Calculated properties

Formula, Symmetry, Case, experiment, Functional, Remark, Result
Ne, Fm-3m, -, -, rVV10, doubtful, hole effective mass (harmonic mean over directions) 5.450 m₀
Pt6Co5, Immm, -, -, EAM (force field), doubtful: it relaxed to a cell whose proportions differ from the given one's by over 8%, K0 227 GPa
ZnHg2Mg3Te6, Cm, -, -, PBEsol, -, cell volume per atom 32.7 Å^3/atom
Bi2Se3, P31c, "(10-10) biaxial strain, ε = -1%", "unstrained Bi2Se3 (R-3m): electron mass 0.16 m_e (density-of-states, from transport, extrapolated to band edge)", r²SCAN+rVV10, -, CBM effective mass 0.24 m₀
C2H6N4Se2, P2_1/c, -, -, r²SCAN+D3(BJ), without LO-TO splitting, ω_max(Γ) 3403 cm^-1
InNi4Zr, F-43m, -, -, MGGAC, -, density of states within about 0.2 eV of the Fermi energy 0.779 states/eV per atom
Hg3Be3SeTe5, P3m1, uniaxially strained by +1% along [0001], -, PBEsol, -, E(ε) − E(0) 0.793 meV atom⁻¹; stress along the uniaxial loading direction (positive for tension) 0.946 GPa
ScTaPt4Ga2, P-6m2, at 9 GPa, -, PBEsol, -, cell volume per atom 15.7 Å^3/atom
Rb2InGaAs2O, Cm, at 1 GPa, -, WC, doubtful, hole effective mass (harmonic mean over directions) 0.312 m₀
GaCoRuTa, P-42m, -, -, PBEsol, -, crystallographic density Dx 12.51 g/cm3; mean distance to the closest neighbouring atom 2.590 Å; unit cell dimension a 6.035 Å; unit cell dimension c 5.986 Å
V2Nb2Si4As3P, I4mm, -, -, LDA, -, density of states within about 0.4 eV of the Fermi energy 0.294 states/eV per atom
TaHfSi2C4, P3m1, -, -, PBEsol, -, E_f -0.03 eV atom⁻¹
PAt3, R-3, "biaxially strained by +1.5% in the (0001) plane, cell otherwise fixed", -, rev-vdW-DF2, -, computed bandgap energy 1.35 eV
FeIr2Zn, R-3m, spins up-up-down-down, -, PBEsol, doubtful, density of states within about 0.4 eV of the Fermi energy 0.843 states/eV per atom; energy relative to the FM-initialized state 31.23 meV per Fe atom
MnPd2Zn, Fm-3m, -, -, r2SCAN, -, computed bandgap energy 0.00 eV
NbAu3Se3Te, R3m, -, -, vdW-DF, -, hole effective mass (harmonic mean over directions) 0.630 m₀
Cs4Se2TeS3, Cc, "62% unlike-species pairs, P1 ordering", -, r2SCAN, doubtful: a label or description may not fit the structure that was computed, total energy minus that of the P1 configuration in which 75% of pairs are unlike -3.986 meV atom⁻¹
CuZr, Cm, -, -, WC, -, density of states within about 0.2 eV of the Fermi energy 0.990 states/eV per atom
C4H5BrN2O, P-1, "biaxially strained by -3% in the (001) plane, cell otherwise fixed", -, r²SCAN+D3(BJ), doubtful, CBM effective mass 3.77 m₀
C5FeO5, C2/c, "(001) biaxial strain, ε = -1%", unstrained C5FeO5 (C2/c): volume 16.01 Å³/atom (diffraction), PET-OMat-S+D3(BJ) (machine-learned potential), -, cell volume per atom 15.6 Å^3/atom
CO2, Pnma, under an applied pressure of 1.5 GPa, -, DD-RSH-CAM, -, computed bandgap energy 12.14 eV
RhCr, Pm-3m, -, -, r²SCAN+SOC, -, total magnetic moment per atom 1.60 μB/atom
Mo2WCrC2N2, P-3m1, -, -, MACE-MPA-0 (machine-learned potential), -, E_f -0.17 eV atom⁻¹
Sb4SSe5, C2/m, -, -, mTASK, -, computed bandgap energy 0.21 eV
SnAg2CaSe4, I-42m, -, -, PBEsol, -, computed smallest direct gap 0.518 eV
C4H12Al2B12Cl12, P2_1/c, -, -, r²SCAN+D3(BJ), -, computed bandgap energy 3.57 eV
Fe2Sr2NaN3, Cc, -, -, PET-OMat-S (machine-learned potential), without LO-TO splitting, ω_max(Γ) 641 cm^-1
Fe2B, I4/mcm, -, "ordered moment 1.9 μB (tetragonal CuAl2-type, for Fe)", PBEsol+SOC, -, density of states within about 0.2 eV of the Fermi energy 0.840 states/eV per atom; maximum local spin moment 1.682 Bohr magnetons; maximum absolute local orbital moment 0.039 Bohr magnetons
AlPt2, Pmma, "(100) biaxial strain, ε = -2%", -, MACE-MPA-0 (machine-learned potential), -, E(ε) − E(0) 13.01 meV atom⁻¹; mean in-plane stress (negative in compression) -7.027 GPa
Al4InNSb4, I-4, under an applied pressure of 1 GPa, -, HSEsol, -, CBM effective mass 0.11 m₀
InRu3Ta8, P4/mmm, -, -, WC, -, computed bandgap energy 0.00 eV
Al5Ir4Mn, P4/mmm, -, -, SevenNet-0 (machine-learned potential), -, K0 152 GPa